compound	space group	case	theory	remark	result	expt.
Ta2NbSi6	C222	(001) surface, 19.7 Å film	DFT (r2SCAN)	-	vacuum work function 4.15 eV	-
ordered Mo0.5W0.5O3	No. 99	-	DFT (PBEsol)	doubtful: the cell and its end members may not have kept one structure	formation energy referenced to the P4/nmm phases of WO3 and MoO3 3.287 meV atom⁻¹	-
Si3GeSn2	No. 8	(0 1 0)-oriented surface, H-passivated thin film, t = 6.2 Å	DFT (PBE)	-	ionization energy 4.70 eV	-
MoSSe	No. 187	V_{Se}[0], supercell size: 24 atoms, reference: pure elements	SevenNet-0+D3(BJ) (machine-learned potential)	-	defect formation energy 2.62 eV	-
TiO2	P3221	-	SevenNet-0 (machine-learned potential)	-	volume 20.1 Å3/atom	TiO2 (P42/mnm): volume = 10.41 Å³/atom (diffraction)
LaIrSi3	No. 107	(1 0 0)-oriented surface, 4.3-Å-thick slab	DFT (r2SCAN)	doubtful: it includes the strain energy of another functional's geometry	surface energy 1.40 J/m2	-
ordered WS1.5Se0.5	No. 8	sheet, 2 layers thick	rev-vdW-DF2	-	calculated band-gap energy 1.28 eV	-
CdZnSSe	No. 25	Se_{S}[0], +0.75% biaxial strain in the (100) plane ({100} in the parent tetragonal cell), 32-atom supercell, referenced to the pure elements	revPBE+D3(BJ)	doubtful: it includes the strain energy of another functional's geometry	defect formation energy 0.46 eV	-
Sn2SiGeS8	-	sheet	DFT (PBE)	-	calculated band-gap energy 0.78 eV	-
ZrTi2O	No. 65	W_{Zr} (14-fold site), W doping level: 12.5%	WC	-	DOS within ~0.4 eV of EF 0.770 states/eV per atom	-
BaZn2Sn2	-	(100) film, t ≈ 7 Å, outermost Ba atoms replaced with Na	DFT (PBEsol)	-	average nearest-neighbor distance 2.839 Å; vertical height h between the lowest and highest atoms 5.163 Å; minimum distance d_min from a substitution site to any atom in the rest of the slab 3.363 Å	-
Co	No. 225	(1 1 1)-oriented surface, 14.2-Å-thick slab	DFT (PBE)	-	vacuum work function 5.04 eV	Co (fcc, Fm-3m): work function = 5 eV
BiSb3S3Te3	No. 8	sheet, layer count 1	r2SCAN+D3(BJ)	-	enthalpy of formation -0.22 eV atom⁻¹	-
HfSiC2	R3m	(11-20) surface, 4.9 Å film	DFT (PBEsol)	-	ionization energy 3.76 eV	-
ZrTa2C3	No. 164	-	rSCAN	-	DOS within ~0.4 eV of EF 0.272 states/eV per atom	-
orthorhombic PtSi	No. 62	Pd_{Pt}, site fraction 1/16	DFT (PBEsol)	-	unit cell dimension a 5.559 Å; cell length b 3.613 Å; c 5.920 Å; average distance from the dopant site to its 10 nearest neighbors 2.655 Å; atomic volume change ΔΩ/Ω0 -0.141 %	-
NaAlGe	P4/nmm	(100) surface, 6.3 Å film	DFT (r2SCAN)	-	vacuum work function 3.74 eV	-
Ta2WMoP4	No. 8	V_{P}[0] (next to 1 Mo, 2 Ta and 3 W), 24-site supercell	DFT (r2SCAN)	-	DOS within ~0.4 eV of EF 0.471 states/eV per atom	-
MgZn4SSe4	No. 8	I_{Se} (site 3 of 4), site fraction 1/12	PW91	-	calculated largest gap near EF 1.142 eV; calculated E_gap (HOMO-LUMO) 0.000 eV	-
ordered ZnS0.5Te0.5	No. 160	V_{S}[0], supercell size: 28 atoms, reference: pure elements	MACE-MPA-0+D3(BJ) (machine-learned potential)	-	defect formation energy 3.71 eV	-
YScAlN3	No. 156	(11-20)-oriented surface, 9.5-Å-thick slab	hybrid DFT (HSE06)	-	calculated band-gap energy 1.98 eV	-
MoB4	No. 71	V_{B}[0], supercell size: 40 atoms, chemical potential limit: B-rich	DFT (PBEsol)	-	defect formation energy 2.52 eV	-
C49 TiSi2	Cmcm	(110) surface, 10.3 Å film	rev-vdW-DF2	-	vacuum work function 3.68 eV	TiSi2 (Fddd): work function = 3.95 eV
WMoSe4	P-6m2	-	HSE06@PBE	-	calculated largest gap near EF 1.244 eV; calculated E_gap (HOMO-LUMO) 1.244 eV	Mo0.5W0.5Se2 (monolayer, P63/mmc): optical gap = 1.57 eV (monolayer, 300 K, photoluminescence)
1T-TiSe2	No. 164	-	DFT-LDA	-	DOS within ~0.4 eV of EF 0.346 states/eV per atom	-
rock-salt HfC	Fm-3m	neutral Hf vacancy, 32-atom cell, C-rich	DFT (PBEsol)	-	defect formation energy 7.46 eV	-
B2AsSb	No. 160	Ge_{Sb}, site fraction 1/7	DFT (r2SCAN)	-	calculated largest gap near EF 0.862 eV; calculated E_gap (HOMO-LUMO) 0.000 eV	-
SiO2	-	(100) film, t ≈ 8 Å, outermost O atoms replaced with Se	PBE+D3(BJ)	-	DOS within ~0.2 eV of EF 0.085 states/eV per atom	-
In2GaP2Sb	No. 156	V_{P}[0] (site 4 of 4), 36-site supercell	DFT (PBE)	-	calculated E_gap (HOMO-LUMO) 0.000 eV	-
ordered Zr2In0.5Ga0.5	No. 187	-	DFT (PBE)	-	ρ 7.158 g/cm^3; average nearest-neighbor distance 2.885 Å; unit cell dimension a 4.973 Å; c 5.951 Å; average distance from Zr to its 11 nearest neighbors 3.136 Å	-
TiW2	No. 65	-	DFT (r2SCAN)	-	DOS within ~0.4 eV of EF 0.898 states/eV per atom	-
AlMo	Cmmm	(010) surface, 8.7 Å film	DFT (PBE)	-	average nearest-neighbor distance 2.651 Å; geometric slab thickness excluding atomic radii 6.713 Å; separation of the closest pair of atoms 2.594 Å	-